Ge1 O4 Sn1 (010) (#65), 13.3 Å thin film
functional: vdW-DF2
IP: 7.7 eV

diamond-cubic Ge (Fd-3m), (111) surface, 13.1 Å film, hydrogen-capped
functional: r2SCAN
IP: 4.6 eV

Cl4 Mn1 Na2 (010) (#55), 17.6 Å thin film
functional: PBEsol
IP: 5.2 eV

ilmenite-type MgGeO3 (0001), 9.2 Å thin film
functional: r2SCAN
IP: 6.2 eV

α-GeSe, sheet, thickness of 2 layers
functional: LDA
IP: 4.8 eV
measured: GeSe (orthorhombic layered, Pnma): ionisation energy = 5.48 eV (XPS)

Hg1 Mg1 Se2 (11-20) (#160), 4.3 Å thin film
functional: PBEsol
IP: 5.9 eV

Al2PAs (P-4m2), (100) surface, 6.0 Å film
functional: LDA
IP: 5.5 eV

scheelite-type HfGeO4 (001), 5.2 Å thin film
functional: HSE06@PBE
IP: 8.7 eV